According to DFT-LDA, pyrite-type NiSe2 (Pa-3, no. 205) has a mean atomic volume of 16.1 Å^3/atom. Experiment gives it a volume of 17.67 Å³/atom (diffraction).